DFT results

Calculations on the (0001) α-quartz silicon dioxide surface (film thickness 5.5 Å) with HSE06@PBE yield a computed energy band gap of 5.3 eV. Measurements on bulk SiO2 (quartz, P3121) find a band gap of 9.0 eV (approximate). Calculations on the (11-20) MgZnSSe surface (P3m1, no. 156) (film thickness 4.1 Å) with HSEsol yield a computed energy band gap of 4.1 eV. With PBE, we obtain for the (11-20) LiMgH3 surface (R3c, no. 161) (film thickness 7.4 Å) a computed energy band gap of 3.0 eV. Calculations on beta-silicon nitride with PBE0@PBE yield a computed energy band gap of 6.5 eV. Experimentally, Si3N4 (amorphous) has a band gap of 5.0 eV (stoichiometric). Calculations on the (11-20) AlCu surface (R-3m, no. 166) (film thickness 4.2 Å) with vdW-DF yield a computed energy band gap of 0.0 eV. As measured, bulk AlCu (C2/m) has a band gap of 0 eV (metallic, no gap). With r2SCAN, we obtain for the (010) surface of Pt2GeSi (Pmc21) (18.2 Å film) a computed energy band gap of 0.0 eV. Calculations on chalcopyrite silver gallium diselenide (I-42d, no. 122) with vdW-DF-C09 yield a computed energy band gap of 0.3 eV. When it is measured, the band gap is 1.7 eV (optical absorption edge). With BLYP, we obtain for the (111) surface plane of awaruite (Ni3Fe) (film thickness 4.1 Å) a computed energy band gap of 0.0 eV. With PBE+D3(BJ), we obtain for a sheet of CdGeBr6 (R3) (2 layers) a computed energy band gap of 1.4 eV. With HSEsol, we obtain for the (11-20) surface of Pb5S3SeTe (R3m) (8.6 Å film) a computed energy band gap of 1.7 eV. With HSE06, we obtain for Si3GeSn2 (Imm2, no. 44) a computed energy band gap of 0.7 eV. Calculations on SnSSe (P21/m, no. 11) with r2SCAN yield a computed energy band gap of 1.1 eV. As measured, SnSSe (alloy, P-3m1) has a band gap of 1.59 eV (nanostructure, diffuse reflectance). Calculations on the (010) ordered Sn0.5Ge0.5O2 surface (P21/c, no. 14) (film thickness 9.4 Å) with PBEsol yield a computed energy band gap of 1.3 eV. Calculations on the (100) Ge5Si surface (Imm2, no. 44) (H-terminated 6.1 Å slab) with PBE0@PBE yield a computed energy band gap of 2.7 eV. Calculations on Y3TaO7 (Cmcm, no. 63) with r2SCAN yield a computed energy band gap of 4.0 eV. With PBEsol, we obtain for a (110)-cut slab of Zr2PtCu (ca. 9 Å thick, outermost copper exchanged for lithium) a computed energy band gap of 0.0 eV. Calculations on TiMo2Si6 (C222, no. 21) with PBEsol yield a computed energy band gap of 0.0 eV. Calculations on a sheet of Ge2SSe (P21/m) (2 layers) with PBEsol yield a computed energy band gap of 1.2 eV. As measured, bulk Ge2SSe (alloy, Pnma) has a band gap of 1.38 eV (polarised absorption and photoreflectance). Calculations on anatase-type stannic oxide with AM05 yield a computed energy band gap of 1.3 eV. Measurements on SnO2 (rutile, P42/mnm) find a band gap of 3.5 eV. Calculations on the (10-10) Pd5Ni surface (P-3m1, no. 164) (film thickness 9.6 Å) with PBE yield a computed energy band gap of 0.0 eV. With HSE06@PBE, we obtain for the (11-20) wurtzite indium(III) phosphide surface (P63mc, no. 186) (film thickness 4.2 Å) a computed energy band gap of 2.7 eV. As measured, InP (P63mc) has a band gap of 1.42 eV (nanostructure, 300 K, photoluminescence). Calculations on a 2D sheet of ordered GaSe0.75S0.25 (Cm, no. 8) (2-layer) with LDA yield a computed energy band gap of 1.6 eV. Calculations on the (100) HfNF surface (Pmn21, no. 31) (film thickness 6.6 Å) with PBEsol yield a computed energy band gap of 2.2 eV. Calculations on the (11-20) In2GaPAs2 surface (P3m1, no. 156) (film thickness 4.2 Å) with HSE06 yield a computed energy band gap of 2.3 eV. Calculations on rosiaite (lead metaantimonate) with HSE06@PBE yield a computed energy band gap of 3.1 eV. Experimentally, it has a band gap of 3.54 eV (powder, UV-vis diffuse reflectance). With HSE06@PBE, we obtain for a sheet of Re3S4Cl (P-1) (1 layer) a computed energy band gap of 2.2 eV. Calculations on ordered Na2Se0.25S0.75 (Pm-3m, no. 221) with HSE06@PBE yield a computed energy band gap of 3.3 eV. Calculations on ordered Sb2Se1.5Te1.5 (P2/m, no. 10) with HSE06 (remark: doubtful: the step to a band edge, which was taken from another method's bands, may not hold here) yield a computed energy band gap of 0.0 eV. When Sb2Se1.5Te1.5 (alloy) is measured, the optical gap is 0.09 eV (optical properties). With LDA (VWN), we obtain for MoSSe (P63mc, no. 186) a computed energy band gap of 0.6 eV. When MoSSe (Janus 1H monolayer, P3m1) is measured, the optical gap is 1.75 eV (monolayer, 77 K, photoluminescence). With r2SCAN+rVV10, we obtain for the (110) surface of L10 PdPt (P4/mmm) (17.5 Å film) a computed energy band gap of 0.0 eV. With HSE06@PBE, we obtain for ordered In0.5Ga0.5N (P3m1, no. 156) a computed energy band gap of 1.4 eV. When In0.5Ga0.5N (alloy, wurtzite, P63mc) is measured, the band gap is 1.75 eV (film, 295 K, optical absorption). With HSE06, we obtain for HfZrTi2O8 (P2, no. 3) a computed energy band gap of 4.4 eV.